Calculated properties

Formula & Space group & System & Method & Remark & Result & measured \\
\hline
Ti$_3$N$_4$ & R$\bar{3}$m & - & LDA & - & second-order elastic constant C$_{44}$ 123.5 GPa; Poisson's ratio (Voigt–Reuss–Hill average) 0.344; isotropic aggregate V$_P$ 8.559 km s⁻¹; v$_t$ (polycrystal) 4.170 km s⁻¹; θ$_D$ from elastic constants 657.8 K & - \\
La$_4$Zr$_4$BiPb$_3$ & I4mm & - & r2SCAN & - & volume 30 A^3/atom & - \\
Cs$_2$SrZn$_2$Se$_3$S & Cm & - & r2SCAN & - & density 4.529 g/cm3; mean nearest-neighbor separation 2.754 Å; lattice parameter a 16.27 Å; cell parameter along the b axis 4.243 Å; unit-cell edge length c 8.521 Å; angle between the a and c axes of the conventional cell 110.1 deg & - \\
Pb$_4$SbBiO & I4mm & - & r2SCAN & - & formation enthalpy -0.3 eV per atom & - \\
AlBN$_2$ & P$\bar{4}$m2 & -3% uniaxial strain parallel to [100] & DD-RSH-CAM & - & theoretical E$_g$^dir 5.242 eV & - \\
FeF$_4$ & Cmmm & - & PBEsol+SOC & not the ground state & theoretical VBM–CBM gap 0.2 eV & - \\
wurtzite MgTe & - & - & PBEsol & - & B$_0$ 36 GPa & - \\
MgHg$_2$Be$_3$S$_6$ & Cm & - & SevenNet-0 (machine-learned potential) & - & B$_0$ 63 GPa & - \\
beta-BeO & - & - & PBEsol on HSE06 bands+SOC & - & electron mobility (directional average, 300 K) 429.3 cm2/V·s; μ$_e$ in the basal plane at room temperature 404.6 cm2/V·s; μ$_e$ along c at room temperature 478.9 cm2/V·s & - \\
Lu4Pd3PtP4 & Fmm2 & - & r2SCAN & - & volume 18 A^3/atom & - \\
BaSrPb$_4$Te$_6$ & C2/m & -3.6% uniaxial strain parallel to [010] & PET-OMAD-S (machine-learned potential) & - & volume 35 A^3/atom & - \\
CsCaAt3 & P63/mmc & - & r2SCAN & - & m$_h$* (harmonic average over directions) 0.891 m_0 & - \\
Sn$_3$Pb$_5$ & P$\bar{4}$3m & - & vdW-DF-cx & - & formation enthalpy 0.3 eV per atom & - \\
AlCu & P6/mmm & -2.4% uniaxial strain parallel to [1$\bar{1}$00] & r²SCAN+D4 & - & volume 15 A^3/atom & unstrained AlCu (C2/m): volume = 14.03 Å³/atom (diffraction) \\
Ga$_3$AlPSb$_3$ & Cm & -2% equibiaxial strain in (010) & PBEsol & - & lowest optical-branch frequency at the BZ center (negative for an imaginary mode) 42.64 cm-1 & - \\
CdHg$_4$SeTe$_4$ & R3m & +1.5% equibiaxial strain in (11$\bar{2}$0) & SevenNet-l3i5 (machine-learned potential) & without LO-TO splitting & top zone-centre optical mode 161 cm-1 & - \\
Lu$_2$Sn$_2$O$_7$ & C2/m & - & PBEsol+D3(BJ) & - & volume 15 A^3/atom & - \\
K$_5$AuP$_2$ & R$\bar{3}$m & - & PBEsol & - & second-order elastic constant C$_{33}$ 56.11 GPa; second-order elastic constant C$_{44}$ 4.87 GPa; Poisson's ratio (Voigt–Reuss–Hill average) 0.318; isotropic aggregate V$_P$ 3.262 km s⁻¹; v$_t$ (polycrystal) 1.686 km s⁻¹; θ$_D$ from elastic constants 182.1 K & - \\
VFe$_4$AlSi$_2$ & R$\bar{3}$m & -1.5% equibiaxial strain in (10$\bar{1}$0) & HSE06 & - & lowest optical-branch frequency at the BZ center (negative for an imaginary mode) 230.4 cm-1 & - \\
TiNbCu$_2$Si$_4$ & P4mm & - & r²SCAN+SOC & - & DOS within ~0.2 eV of E$_F$ 0.208 states/eV per atom & - \\
Ga$_2$AlP$_2$As & P3m1 & +3.6% equibiaxial strain in (0001) & PBEsol on HSE06 bands+SOC & - & electron mobility (directional average, 300 K) 557.3 cm2/V·s; 300 K electron mobility averaged within the strain plane 817.7 cm2/V·s; electron mobility perpendicular to the strained plane at room temperature 36.48 cm2/V·s; one-third of the trace of the hole mobility tensor at room temperature 382.2 cm2/V·s; mean mobility of holes parallel to the strained plane at room temperature 167.5 cm2/V·s; 300 K hole mobility in the direction normal to the strained plane 811.6 cm2/V·s & - \\
Na$_2$ZrCl$_6$ & R$\bar{3}$ & - & PET-OMAD-S+D3(BJ) (machine-learned potential) & - & polycrystalline shear modulus in the Voigt-Reuss-Hill approximation 10.19 GPa; VRH Young's modulus 25.52 GPa; second-order elastic constant C$_{11}$ 37.25 GPa; second-order elastic constant C$_{12}$ 12.21 GPa; second-order elastic constant C$_{13}$ 8.06 GPa; second-order elastic constant C$_{33}$ 26.70 GPa & - \\
SnSiGe$_2$ & P$\bar{4}$m2 & - & HISS & - & volume 24 A^3/atom & - \\
Fe2Pd7 & Fmmm & - & PBEsol & - & net spin moment 1.0 μB/atom & - \\